First-principles data

At the optB88-vdW level, AsFeS (P2_1/c, No. 14) (-2% isotropic strain within the (100) plane) shows a mean electron mass of 2.46 m_e.
According to MACE-MPA-0 (machine-learned potential), Fe3Co3Si2 (R3m) (-0.5% biaxial strain in the (0001) plane) has a volume of 11.0 Å³/atom.
At the PBEsol level, N3VZr2 (C2/m, No. 12) (-1% isotropic strain within the (001) plane) shows a lattice constant a of 13.70 Å, a lattice constant b of 3.120 Å, a lattice constant c of 3.113 Å, a density of 7.057 g/cm³, a mean distance to the nearest neighbour of 2.157 Å and a shortest distance from N to its first shell of neighbours of 2.115 Å.
According to BLYP, Mg2Zn (P-62m, No. 189) has a density of states within about 0.2 eV of the Fermi level of 0.375 states/eV per atom.
Experiment gives unstrained CdSe (wurtzite, P63mc) a band gap of 1.73 eV (at Γ). According to HSE06@PBE, wurtzite CdSe (P63mc) (+1.6% biaxial strain in the (11-20) plane) has a theoretical smallest direct gap of 1.289 eV.
According to CHGNet 0.3.0+D3(BJ) (machine-learned potential), O3PbZr (Amm2, No. 38) (biaxially strained by +1.6% in the (001) plane, cell otherwise fixed) has an energy relative to the unstrained cell of 7.242 meV/atom and a mean in-plane stress, positive in tension of 4.548 GPa.
According to PBE, PbGa2H2 (P-3m1) has an energy of formation of 0.23 eV/atom.
According to PBEsol, AlBNP (Cm, No. 8) has a density of states within about 0.2 eV of the Fermi level of 0.129 states/eV per atom.
According to GW (G0W0@PBE), AlGa2InO6 (R3, No. 146) has a theoretical smallest direct gap of 4.508 eV.
At the PBE level, CdGe3S2Te2 (P4/mmm, No. 123) shows a density of 5.531 g/cm³, a mean distance to the nearest neighbour of 2.850 Å, a lattice constant a of 4.074 Å, a lattice constant c of 11.75 Å and a mean distance from the Ge site to its 6 nearest neighbours of 2.885 Å.
At the PBEsol level, CoFeMnSn (F-43m, No. 216) (-2.25% uniaxial strain parallel to [110]) shows a density of states within about 0.2 eV of the Fermi level of 0.804 states/eV per atom, a mean Fermi velocity of 1.583 10⁵ m/s, a spin polarisation near the Fermi level of 69.17 %, a largest spin moment on one atom of 2.795 μB, an energy relative to the unstrained cell of 4.349 meV/atom and a uniaxial stress, positive in tension of -4.743 GPa.
At the PBE level, CuNi2Sn (Amm2, No. 38) (remark: without LO-TO splitting) shows a top optical phonon of 240 cm-1.
At the PBE level, Pb2OF5 (C2/m) (on the lattice of Sn2OF5) shows a theoretical band gap of 0.91 eV.
According to PBEsol, Bi2O2Se (I4/mmm, No. 139) has a bulk modulus of 88 GPa.
According to PBE+D3(BJ), W2S3Se (Cm) (+1% biaxial strain in the (100) plane) has an energy relative to the unstrained cell of 2.907 meV/atom and a mean in-plane stress, positive in tension of 2.718 GPa.
According to PBE, InNPb2 (Cmcm, No. 63) has a density of states within about 0.2 eV of the Fermi level of 0.429 states/eV per atom.
According to PBE, GeO4Ti (P-42_1m, No. 113) has a mean electron mass of 1.45 m_e.
At the rigid-ion Morse (force field) level, Ba3O9SnTi2 (P4/mmm, No. 123) shows a bulk modulus of 159 GPa.
At the PBE level, GeLiO5Ta (C2/c, No. 15) (remark: doubtful) shows a hole mass (harmonic mean over directions) of 3.572 m_e.
At the PBE level, SrCdF4 (P4/mmm) (on the lattice of SrPbF4) shows a theoretical band gap of 3.35 eV.
Experimentally, unstrained SeSr (Fm-3m) has a smallest direct gap of 4.47 eV (single crystal, optical spectra). According to PBE0, rock-salt SeSr (Fm-3m, No. 225) (-2.4% uniaxial strain parallel to [001]) has a theoretical smallest direct gap of 4.637 eV.
According to PBE, InN4Sc2Y (P2/m, No. 10) (+1.5% isotropic strain within the (001) plane) has a theoretical band gap of 0.76 eV.
According to r²SCAN, ScAlN2 (P3m1) (+2.4% uniaxial strain along [11-20]) has a theoretical band gap of 3.66 eV.
At the PBEsol level, Cu3S2Se (P-6m2) shows a volume of 17.4 Å³/atom.
At the PBE level, ordered Mo5Ge1.5Si1.5 (Fmm2, No. 42) (-3.6% uniaxial strain parallel to [100]) shows a lattice constant a of 4.784 Å, a lattice constant b of 13.94 Å, a lattice constant c of 14.01 Å, a density of 8.966 g/cm³, a mean distance to the nearest neighbour of 2.529 Å and a shortest distance from Si to its first shell of neighbours of 2.547 Å.
According to HSE06, NaKMnF4 (I4mm) has a theoretical band gap of 3.50 eV.
At the LDA level, MgSe2 (I4/mmm, No. 139) shows a density of states within about 0.2 eV of the Fermi level of 0.463 states/eV per atom and a mean Fermi velocity of 4.300 10⁵ m/s.
At the r²SCAN level, SSe2TeZn4 (P3m1, No. 156) (+1.6% isotropic strain within the (0001) plane) shows a mean electron mass of 0.15 m_e.
According to LDA, Hf2N4TiZr (Cm, No. 8) (+1.5% isotropic strain within the (001) plane) has a theoretical band gap of 0.00 eV.
According to r²SCAN, Al3NRh (Pm-3m, No. 221) has a volume of 12.0 Å³/atom.
At the MACE-MPA-0 (machine-learned potential) level, ordered Hf0.75Ti0.25O2 (Amm2, No. 38) shows a volume of 11.0 Å³/atom.
According to GW (G0W0@PBE), BrClCsIn (P4mm, No. 99) has a theoretical smallest direct gap of 4.335 eV.